When TiAl3 (I4/mmm) is measured, the Debye temperature is 681 K (single crystal, 295 K, from elastic constants, ultrasonic velocities). DFT (r2SCAN) gives L12 TiAl3 in Pm-3m a speed of sound (shear waves, polycrystal) of 4.797 km/s and an elastic-constant Debye temperature T_D of 634.4 K. DFT-PBEsol gives Tl2PbI4 in C2/m a speed of sound (shear waves, polycrystal) of 1.021 km/s and an elastic-constant Debye temperature T_D of 98.24 K. PET-OMAD-S (machine-learned potential) predicts that tetragonal Ge3La4Ru4Si in I4mm, No. 107 has a speed of sound (shear waves, polycrystal) of 1.974 km/s and an elastic-constant Debye temperature T_D of 237.5 K. DFT-PBEsol predicts that tetragonal Al2AsSb in P-4m2, No. 115 has a speed of sound (shear waves, polycrystal) of 2.879 km/s and an elastic-constant Debye temperature T_D of 322.0 K. DFT-PBEsol gives trigonal AlAs2Ga2P in P3m1, No. 156 a speed of sound (shear waves, polycrystal) of 3.184 km/s and an elastic-constant Debye temperature T_D of 376.5 K. DFT (r2SCAN) gives monoclinic GeO8Si3 in C2, No. 5 a speed of sound (shear waves, polycrystal) of 3.595 km/s and an elastic-constant Debye temperature T_D of 472.8 K. DFT (LDA) predicts that tetragonal Al4As3P in I-42m, No. 121 has a speed of sound (shear waves, polycrystal) of 3.509 km/s and an elastic-constant Debye temperature T_D of 416.5 K. DFT (r2SCAN) gives orthorhombic Ag5Au2Na in Cmmm, No. 65 a speed of sound (shear waves, polycrystal) of 1.571 km/s and an elastic-constant Debye temperature T_D of 202.3 K. DFT-PBEsol predicts that monoclinic Sc2Se3 (scandium sesquiselenide) in C2/m, No. 12 has a speed of sound (shear waves, polycrystal) of 2.434 km/s and an elastic-constant Debye temperature T_D of 282.7 K. PET-OMAD-S (machine-learned potential) gives monoclinic AlGaS2Te in Cc, No. 9 a speed of sound (shear waves, polycrystal) of 2.275 km/s and an elastic-constant Debye temperature T_D of 256.1 K. SevenNet-0 (machine-learned potential) predicts that orthorhombic Co2Ni3Ru3 in Immm, No. 71 has a speed of sound (shear waves, polycrystal) of 2.246 km/s and an elastic-constant Debye temperature T_D of 330.9 K. DFT-PBEsol predicts that RbMoF6 in R-3 has a speed of sound (shear waves, polycrystal) of 1.249 km/s and an elastic-constant Debye temperature T_D of 162.1 K.